Calculated properties

Crystal; Symmetry; System; experiment; Theory; Remark; Magnetic moment per atom [μB/atom]
monoclinic Fe4NiGa2; C2/m, monoclinic; -; -; DFT (PBEsol); -; 1.2
trigonal CsMnBiCl6; P312, trigonal; (11-20) slab, 6.8 Å slab; -; DFT (r2SCAN); -; 0.6
orthorhombic ErSeO3Cl; Pnma, orthorhombic; (010) slab, 3.5 Å slab; -; hybrid DFT (HSE06); -; 0.5
cubic MnRu2As; Fm-3m, cubic; (110) slab, 6.3 Å slab; -; DFT (PBEsol); -; 0.8
tetragonal TiNb2Mn3; P4/mmm, tetragonal; (110) slab, 8.5 Å slab; -; AM05; -; 0.4
triclinic copper metavanadate; P-1, triclinic; -; -; HISS; -; 0.1
monoclinic manganese pyroarsenate; C2/m, monoclinic; (110) slab, 15.7 Å slab; -; HSE12; not the ground state; 0.9
CsCl-type zirconium cobalt; -; -; -; MVS; not the ground state; 0.5
monoclinic FeCo4Ni8; C2/m, monoclinic; (001) slab, 10.1 Å slab; -; DFT (LDA); -; 1.1
ScCo4Sb2; P42/mnm; (100) surface, 3.6 Å film; -; DFT (LDA); -; 0.9
CoAu8; I4/mmm; (100) surface, 4.3 Å film; -; DFT (r2SCAN); not the ground state; 0.3
hexagonal CoNi; P-6m2, hexagonal; -; CoNi (alloy, Fm-3m): saturation moment per atom = 1.235 μB (magnetic induction); WC; -; 1.2
Ir4CoAl5; P4/mmm; (110) surface, 8.4 Å film; -; DFT (PBEsol); -; 0.0
Pd7Ni5; -; (100) film, about 11 Å thick; -; BEEF-vdW; -; 0.5
monoclinic Co7Ge3; C2/m, monoclinic; -; -; hybrid DFT (HSE06); -; 1.0
monoclinic V3Se4; C2/m, monoclinic; (010) slab, 5.0 Å slab; -; DFT (PBEsol); not the ground state; 0.2